| compound | space group | case | functional | theoretical band gap [eV] | measured |
|---|---|---|---|---|---|
| SnGeSi2O8 | Cmm2 | - | HSE06 | 4.6 | - |
| Cd6Se5Te | P3m1 | - | HSE06 | 0.9 | - |
| Pd5In | R32 | in the Ag5In lattice | r2SCAN+SOC | 0.0 | - |
| wurtzite BeO | P63mc | - | LDA | 7.7 | band gap 10.6 eV |
| Cu2HgSnS4 | I-4 | - | HSE06 | 0.6 | Cu2HgSnS4 (I-42m): optical gap 0.9 eV (at an unstated temperature) |
| In2Ga2PSb3 | Cm | 6 GPa | HSE06 | 1.2 | - |
| Al7PAs6 | R3m | in the Ga7PAs6 lattice | HISS | 2.3 | - |
| ordered LiCl0.5I0.5 | I-42d | biaxial ε∥ = +1.5%, (001) plane | HSE06 | 5.5 | - |
| Be4Se3O | P-43m | +1% axial strain in the [110] direction | PBEsol | 1.4 | - |
| Cs2Li2SeTe | P4mm | - | HSE06 | 3.1 | - |
| Hf2ZrSe5Te | Cm | - | rVV10 | 0.0 | - |
| BeS | P-3m1 | -2% biaxial strain in the (0001) plane | N12 | 3.8 | unstrained BeS (F-43m): band gap 5.5 eV |